Crystal & Space group & System & Functional & Result & experiment \\
\hline
Mg$_2$RuH$_6$ & #225 & - & DFT-HSE06 & cell length a 6.577 Å; crystallographic density D$_x$ 3.636 g cm⁻³; mean nearest-neighbor separation 1.814 Å; shortest center-to-vertex distance in the Mg coordination polyhedron 2.325 Å; distance from Mg to its farthest first-shell neighbor 2.325 Å & - \\
Hf$_3$SSe$_3$Te$_2$ & #8 & biaxially strained by +1.6% in the (100) plane & r2SCAN+D3(BJ) & cell length a 14.11 Å; b 3.866 Å; lattice parameter c 9.462 Å; crystallographic density D$_x$ 7.195 g cm⁻³; mean nearest-neighbor separation 2.663 Å; shortest center-to-vertex distance in the S coordination polyhedron 2.515 Å & - \\
BiTe & Fm-3m & - & DFT-r2SCAN & cell length a 6.468 Å; crystallographic density D$_x$ 8.261 g cm⁻³; mean nearest-neighbor separation 3.234 Å; smallest separation between any bismuth atom and another atom 3.234 Å & a = 6.47 Å (halite, 298 K); BiTe (tsumoite, P-3m1): density = 8.23 g/cm³ \\
Sc$_3$O & #182 & biaxially strained by +0.5% in the (0001) plane & DFT-r2SCAN & cell length a 5.677 Å; lattice parameter c 5.200 Å; crystallographic density D$_x$ 3.452 g cm⁻³; mean nearest-neighbor separation 2.255 Å; shortest center-to-vertex distance in the O coordination polyhedron 2.255 Å; distance from O to its farthest first-shell neighbor 2.255 Å & - \\
PtMoO$_4$ & #13 & - & DFT-r2SCAN & cell length a 4.606 Å; b 5.757 Å; lattice parameter c 5.073 Å; crystallographic density D$_x$ 8.767 g cm⁻³; mean nearest-neighbor separation 1.937 Å & - \\
Mo$_5$Ni$_4$ & #139 & ε_[110] = -2%, uniaxial & DFT-r2SCAN & cell length a 8.144 Å; lattice parameter c 3.602 Å; crystallographic density D$_x$ 9.936 g cm⁻³; mean nearest-neighbor separation 2.568 Å; shortest center-to-vertex distance in the Ni coordination polyhedron 2.560 Å; distance from Ni to its farthest first-shell neighbor 2.747 Å & - \\
C$_4$H$_{15}$B$_{11}$Br$_6$Si & #2 & - & HSE06+D3 & cell length a 7.674 Å; b 10.64 Å; lattice parameter c 12.95 Å; crystallographic density D$_x$ 2.272 g cm⁻³; mean nearest-neighbor separation 1.384 Å & a = 7.628, b = 10.69, c = 12.864 Å (single crystal, 150 K, single-crystal X-ray diffraction, on the paper's own axes) \\
Ni$_9$BiSb$_2$O$_3$ & #164 & - & DFT-r2SCAN & cell length a 5.630 Å; lattice parameter c 6.883 Å; crystallographic density D$_x$ 9.043 g cm⁻³; mean nearest-neighbor separation 2.143 Å; shortest center-to-vertex distance in the Sb coordination polyhedron 2.757 Å; distance from Sb to its farthest first-shell neighbor 2.817 Å & - \\